Simulation summary

Compound, Symmetry, System, Theory, Remark, Result, observed
barium cobalt niobate (Ba3CoNb2O9), "P-3m1, #164", applied [0001]–[11-20] shear of +6.75%, PBEsol, -, density of states within about 0.4 eV of the Fermi level 0.230 states/eV per atom; spin polarisation near the Fermi level -87.59 %; largest spin moment on one atom 2.569 μB; energy relative to the unstrained cell 11.90 meV/atom; shear stress 4.430 GPa, "unstrained Ba3CoNb2O9 (P-3m1): ordered moment = 1.02 μB (for Co, 0.244 K, neutron powder diffraction)"
Ga2Al3AsSb4, "Cm, #8", -, PBEsol+D3(BJ), -, calculated smallest direct gap 0.413 eV, -
alpha-B, R-3m, +1.6% biaxial strain in the (11-20) plane, HSE06, -, calculated band gap 1.98 eV, unstrained B (phase not stated): band gap = 1.55 eV (298 K)
Sc2MnCuSi4, "Amm2, #38", biaxially strained by -1.2% in the (001) plane, r²SCAN, -, calculated band gap 0.00 eV, -
Sc2Ni9Ga, "P4/mmm, #123", biaxially strained by -2.4% in the (001) plane, HSE06, "doubtful: the cells may be in different spin or electronic states, so their differences needn't come from the stated change", net moment 0.23 μB per atom, -
UCo4Al, "F-43m, #216", -, HISS, -, density of states within about 0.2 eV of the Fermi level 0.511 states/eV per atom, -
Hf3Zr2TiCu6, "Cmm2, #35", -, PET-MAD-S 1.6 (machine-learned potential), -, lowest optical phonon at the zone centre (negative if imaginary) 35.55 cm⁻¹, -
Ge5S2SeTe2, "I4mm, #107", -, r²SCAN, -, volume 24.0 Å³ per atom, -
nickel(II) antimonate (NiSb2O6), "Cmmm, #65", -, r²SCAN, -, energy of formation -1.51 eV per atom, -
H8As2ClF, "F-43m, #216", -, PET-MAD-S 1.6+D3(BJ) (machine-learned potential), without LO-TO splitting, top optical phonon 2233 cm⁻¹, -
SrIr3Al2, P6/mmm, -, LDA, doubtful, density of states within about 0.2 eV of the Fermi level 0.506 states/eV per atom, -
K3TaSeTe3, "R3m, #160", -, PET-OMat-S (machine-learned potential), without LO-TO splitting, top optical phonon 271 cm⁻¹, -